Calculated properties

| crystal | symmetry | case | experimental value | functional | remark | result |
|---|---|---|---|---|---|---|
| ScFeCo2Sb2 | Pmn21 | Rh substituting for Co (next to 1 Fe, 4 Sb and 3 Sc), 1 in 8 | - | r2SCAN meta-GGA | - | lattice parameter a 4.233 angstrom; b 8.318 angstrom; cell parameter along the c axis 5.980 angstrom; average bond length at the dopant site (8 nearest neighbors) 2.651 angstrom; relative change in mean atomic volume 1.644 % |
| ordered Fe3Ga0.5Al0.5 | P4/mmm, no. 123 | Ni atom occupying a Fe lattice site (next to 4 Al and 8 Fe), 8.33% Ni-doped | - | r2SCAN meta-GGA | - | lattice parameter a 3.583 angstrom; cell parameter along the c axis 7.487 angstrom; average bond length at the dopant site (12 nearest neighbors) 2.569 angstrom; relative change in mean atomic volume -0.548 % |
| AuGaZn4 | P4/mmm, no. 123 | Si atom occupying a Ga lattice site, 1 in every 4 substituted | - | r2SCAN meta-GGA | - | lattice parameter a 3.450 angstrom; cell parameter along the c axis 7.780 angstrom; average bond length at the dopant site (10 nearest neighbors) 2.708 angstrom; relative change in mean atomic volume -0.173 % |
| ordered Mg0.4Cd0.4Hg0.2Te | C2, no. 5 | - | - | HSE06 hybrid DFT | - | lattice parameter a 14.56 angstrom; b 6.523 angstrom; cell parameter along the c axis 10.30 angstrom |
| Li2H6PtO6 | P-3 | - | a = 5.341 Å | HSE06+D3 | - | lattice parameter a 5.311 angstrom; cell parameter along the c axis 4.463 angstrom; calculated density 4.737 g/cm^3; average nearest-neighbor distance 1.182 angstrom; mean interlayer spacing ⟨d⟩ 4.463 angstrom |
| Al3FeLa3Si2 | P-62m, no. 189 | - | - | r2SCAN meta-GGA | - | lattice parameter a 7.146 angstrom; cell parameter along the c axis 4.407 angstrom; calculated density 5.195 g/cm^3; average nearest-neighbor distance 2.793 angstrom; minimum distance between any two atoms 2.713 angstrom |
| V4Co5 | I4/mmm | - | - | r2SCAN meta-GGA | - | lattice parameter a 7.631 angstrom; cell parameter along the c axis 3.489 angstrom; calculated density 8.147 g/cm^3; average nearest-neighbor distance 2.412 angstrom; minimum distance between any two atoms 2.396 angstrom |
| IrPd2Zn5 | I4/mmm, no. 139 | - | - | r2SCAN meta-GGA | - | lattice parameter a 3.903 angstrom; cell parameter along the c axis 14.51 angstrom; calculated density 11.00 g/cm^3; average nearest-neighbor distance 2.629 angstrom; minimum distance between any two atoms 2.612 angstrom |
| NbSe7TeW3 | P3m1, no. 156 | P atom occupying a Se lattice site (site 4 of 7), 1 in every 21 substituted | - | r²SCAN+D3(BJ) | - | lattice parameter a 3.363 angstrom; cell parameter along the c axis 26.15 angstrom; average bond length at the dopant site (3 nearest neighbors) 2.432 angstrom; relative change in mean atomic volume -0.248 % |
| CaAu2GaGe | P4/nmm | - | - | r2SCAN meta-GGA | - | lattice parameter a 4.319 angstrom; cell parameter along the c axis 10.87 angstrom; calculated density 9.436 g/cm^3; average nearest-neighbor distance 2.697 angstrom; minimum distance between any two atoms 2.501 angstrom |
| As4S3Te3 | - | Bi substituting for Te (6-fold site) in a sheet, 1 in 6 | - | DFT (PBEsol) | - | lattice parameter a 3.697 angstrom; b 6.398 angstrom; separation of the outermost nuclei along the surface normal 7.864 angstrom; average bond length at the dopant site (6 nearest neighbors) 3.070 angstrom; relative change in area per atom -6.306 % |
| Pt2Ta | I4/mmm, no. 139 | - | - | r2SCAN meta-GGA | - | lattice parameter a 3.390 angstrom; cell parameter along the c axis 8.434 angstrom; calculated density 19.57 g/cm^3; average nearest-neighbor distance 2.740 angstrom; minimum distance between any two atoms 2.731 angstrom |
| AsMnNb | P-62m, no. 189 | - | - | r2SCAN meta-GGA | not the ground state | lattice parameter a 6.616 angstrom; cell parameter along the c axis 3.663 angstrom |
| zircon LuO4V | - | Sc atom occupying a Lu lattice site, 1 in every 8 substituted | - | r2SCAN meta-GGA | - | lattice parameter a 6.988 angstrom; cell parameter along the c axis 6.203 angstrom; average bond length at the dopant site (8 nearest neighbors) 2.270 angstrom; relative change in mean atomic volume -1.007 % |
| AtCl5La2 | Pm, no. 6 | - | - | r2SCAN meta-GGA | - | lattice parameter a 7.472 angstrom; b 4.418 angstrom; cell parameter along the c axis 7.888 angstrom |
| ordered In0.5Ga0.5Se0.625Te0.375 | Pm, no. 6 | As atom occupying a Te lattice site (site 3 of 3), 1 in every 6 substituted | - | r²SCAN+D3(BJ) | - | lattice parameter a 6.964 angstrom; b 4.018 angstrom; cell parameter along the c axis 16.39 angstrom; average bond length at the dopant site (3 nearest neighbors) 2.530 angstrom; relative change in mean atomic volume -2.541 % |